With DFT-PBE, we obtain for monoclinic TiSiO₄ (titanium orthosilicate) [C2] (+2% biaxial strain in the (001) plane, other dimensions held) (remark: doubtful) a CBM effective mass of 7.57 m_0.
Calculations on a sheet of GeSb2Se2Te2 (+2.25% uniaxial strain along a shortest lattice vector, other dimensions held) with WC (remark: doubtful) yield an ionisation energy of 5.85 eV.
With DFT-PBEsol, we obtain for tetragonal LaIr₂Si₂ [P4/nmm] (-1% uniaxial strain along [001]) a calculated bandgap of 0.00 eV. In the lab, unstrained LaIr2Si2 (P4/nmm) shows a band gap of 0 eV (a metal, no gap).
With rev-vdW-DF2, we obtain for hexagonal WMoSe₄ [P6̄m2] (remark: without LO-TO splitting) a highest-frequency Γ mode without LO–TO splitting of 343 cm^-1.